Task: estimate the DFT-PBEsol result for ErCoC (space group P42/mmc) (+1.6% uniaxial strain along [100]).
Answer: unit-cell parameter c 6.636 Å, ρ 9.170 g/cm3, mean nearest-neighbour (NN) spacing 2.016 Å, d_min(C–first shell) 1.788 Å, distance from C to its farthest first-shell neighbor 1.818 Å and mean strain normal to the load axis -0.357 %

Q: What does DFT-PBEsol give for α-Bi2O3 (space group P21/c)?
A: The average electron effective mass is 0.96 mₑ.

Q: What does DFT (LDA) give for trigonal ZrTa₅C₄ (space group P3m1)?
A: The formation enthalpy is -0.44 eV/atom.

Q: What does DFT-HSE06 give for orthorhombic SrMgSn₂Se₄ (space group Cmmm)?
A: The calculated bandgap energy is 0.00 eV.

Q: What does PET-OMat-S+D3(BJ) (machine-learned potential) give for SiH4 (space group I-43m)?
A: The bulk modulus B is 8 GPa.
Experimentally, SiH4 (phase not stated) has a bulk modulus of 7.8 GPa.

Task: estimate the MACE-MPA-0 (machine-learned potential) result for Ba5Sb2OS (space group P4/mmm).
Answer: minimum optical phonon frequency ω_min at the Γ point (imaginary modes negative) -98.04 1/cm

Task: estimate the r2SCAN+D3(BJ) result for SeO2 (space group P42/mbc).
Answer: volume 14.5 Å³/atom
In experiments on SeO2 (P42/mbc), the volume is 14.58 Å³/atom (139 K, diffraction).

Task: estimate the DFT-r2SCAN result for hexagonal LiS (space group P6₃/mmc).
Answer: cell length a 3.960 Å, unit-cell parameter c 9.580 Å, ρ 1.991 g/cm3, mean nearest-neighbour (NN) spacing 2.360 Å and shortest distance between lithium and a neighbouring atom 2.524 Å

Task: estimate the EAM (force field) result for hexagonal PtPd₁₅ (space group P-6m2).
Answer: bulk modulus B 193 GPa

Task: estimate the DFT-PBEsol result for tetragonal V₅S₄ (space group I4/m) (+1.2% biaxial strain in the (100) plane).
Answer: volume 13.9 Å³/atom
When unstrained V5S4 (I4/m) is measured, the volume is 14.47 Å³/atom (diffraction).

Task: estimate the DFT-PBEsol result for rhombohedral Ge₇S₅SeTe (space group R3m) (remark: doubtful: it relaxed to a cell whose proportions differ from the given one's by over 8%).
Answer: formation enthalpy -0.23 eV/atom

Q: What does DFT-r2SCAN give for orthorhombic Cu₂InSn (space group Pmmn) (started as P21/m)?
A: The formation enthalpy is 0.00 eV/atom.

Task: estimate the HSEsol result for tetragonal PtPdCuGa (space group P4mm).
Answer: density of states within about 0.2 eV of the Fermi energy 0.208 states/eV per atom and average Fermi velocity 10.72 10⁵ m/s

Task: estimate the DFT-r2SCAN result for tetragonal In₂Ru (space group P4/mmm).
Answer: formation enthalpy -0.16 eV/atom

Task: estimate the DFT-r2SCAN result for trigonal BaMgAg₂Ta₂O₈ (space group P-3).
Answer: volume 14.7 Å³/atom

Task: estimate the DFT-PBEsol result for monoclinic Rb₆Fe₂O₅ (space group Cm).
Answer: magnetization M 0.00 μ_B/atom

Q: What does DFT-PBEsol give for orthorhombic TiCo₂PtAl₂ (space group Amm2) (on the lattice of TiCo2NiAl2)?
A: The density of states within about 0.2 eV of the Fermi energy is 0.737 states/eV per atom, the spin polarization near the Fermi level is -9.41 % and the maximum site-projected spin moment is 0.200 μ_B.

Q: What does PET-OMat-S (machine-learned potential) give for tetragonal Sr₂ErPt₄Si₃ (space group P-4m2)?
A: The C44 is 33.66 GPa, the ν_VRH is 0.380, the vL (polycrystal) is 3.702 km s⁻¹, the shear sound speed (polycrystalline) is 1.629 km s⁻¹ and the Debye temperature derived from elastic moduli is 200.7 K.

Task: estimate the PET-OMAD-S (machine-learned potential) result for CaAg2SnS4 (space group I-42m).
Answer: minimum optical phonon frequency ω_min at the Γ point (imaginary modes negative) 31.69 1/cm

Q: What does AM05 give for tetragonal CrPt₄CoP (space group P4/mmm) (remark: doubtful)?
A: The density of states within about 0.2 eV of the Fermi energy is 1.158 states/eV per atom, the spin polarization near the Fermi level is 88.08 % and the maximum site-projected spin moment is 2.512 μ_B.

Task: estimate the DFT-PBEsol result for tetragonal BaSrHf₂O₆ (space group I-42m) (remark: doubtful).
Answer: hole effective mass mh* harmonically averaged over directions 2.263 mₑ

Task: estimate the DFT-PBEsol result for hexagonal LaSH (space group P-6m2) (at 9 GPa).
Answer: average electron effective mass 0.34 mₑ

Task: estimate the TASK result for orthorhombic MgSiN2 (space group Pna21) (+1.6% uniaxial strain along [001], other dimensions held).
Answer: calculated bandgap energy 5.85 eV
In experiments on unstrained MgSiN2 (wurtzite-type superstructure, orthorhombic, Pna21), the band gap is 5.6 eV (powder, X-ray absorption and emission spectroscopy).

Q: What does DFT-r2SCAN give for monoclinic Mg₂Cd₈S₆TeSe₃ (space group Pm) (at 4 GPa)?
A: The average electron effective mass is 0.16 mₑ.

Task: estimate the DFT-HSE06 result for trigonal Ta₂TiSi₂C₅ (space group P3m1) (P3m1 order with 20% unlike pairs).
Answer: calculated bandgap energy 0.00 eV

Task: estimate the r2SCAN+D3(BJ)-ATM result for triclinic C₁₀H₁₈Br₂N₄S₂Sn (space group P-1) (at 3 GPa).
Answer: volume 9.6 Å³/atom
When C10H18Br2N4S2Sn (P-1) at ambient pressure is measured, the volume is 11.75 Å³/atom (293 K, diffraction).

Q: What does TM give for RbLiWO4 (space group P63)?
A: The volume is 17.7 Å³/atom.

Q: What does DD-r2SCANH give for NaLaHf2O6 (space group R3)?
A: The calculated minimum vertical band gap is 6.724 eV.

Task: estimate the r2SCAN+D3(BJ) result for orthorhombic SeOH₂ (space group Pca2₁) (at 1.5 GPa).
Answer: hole effective mass mh* harmonically averaged over directions 1.738 mₑ

Q: What does rMS-RPBEl give for trigonal SnV₂S₅Te (space group P3m1)?
A: The density of states within about 0.2 eV of the Fermi energy is 0.125 states/eV per atom, the spin polarization near the Fermi level is 72.79 % and the maximum site-projected spin moment is 1.236 μ_B.

Task: estimate the HSE06@PBE result for orthorhombic InAl₃P₃Sb (space group Pmm2) (+1% uniaxial strain along [001]).
Answer: calculated minimum vertical band gap 1.563 eV

Q: What does vdW-DF2 give for hexagonal InB₂N₃ (space group P6₃/m) (at 3 GPa)?
A: The average electron effective mass is 0.33 mₑ.